Simulation summary

Formula	Space group	System	Method	Remark	Result	experiment
W3MoS3Se5	P3m1	(0001) in-plane biaxial strain of -1%	rVV10	-	lowest optical phonon at the zone centre (negative if imaginary) 15.63 cm⁻¹	-
LiPdP	F-43m	on the lattice of CuPdP	HSE12s	-	density of states within about 0.2 eV of the Fermi level 0.430 states/eV per atom; mean Fermi velocity 8.737 10⁵ m/s	-
YCuNiGe2	I-4m2	-	DFT (PBEsol)	-	formation energy -0.7 eV per atom	-
KLa2RuO6	C2/m	-	HSEsol	not the ground state	mean electron effective mass 1.06 electron masses	-
CGeSi3	R3m	-	PET-MAD-S 1.6 (machine-learned potential)	-	volume 16 Å³ per atom	-
Ca2Mg3Pd	R-3m	-	optPBE-vdW	-	formation energy -0.3 eV per atom	-
BaLu2S4	Fd-3m	-	DFT (PBEsol)	-	volume 28 Å³ per atom	BaLu2S4 (Pnma): volume = 24.44 Å³/atom (293 K, diffraction)
Fe3Co2Pd	P2/m	-	PET-OMat-S (machine-learned potential)	-	highest zone-centre vibration of the computed cell 278.7 cm⁻¹	-
Cs2Ac2SeS3	Pm	-	DFT (r2SCAN)	-	formation energy -2.2 eV per atom	-
ZrSiC2	P3m1	ε_biax = +2.4% in the (0001) plane, all other strains zero	GW (G₀W₀@r2SCAN)	-	calculated smallest direct gap 1.466 eV	-
BaMgBiF	P4/nmm	-1% biaxial strain in the (001) plane	DFT (r2SCAN)	-	strain normal to the (001) plane 1.192 %	-
Ag2CdGeS2Se2	Fmm2	using the Ag2CdSiS2Se2 cell parameters	DFT (r2SCAN)	-	mean distance to the nearest neighbour 2.371 Å; mean distance from the Ge site to its 4 nearest neighbours 2.296 Å	-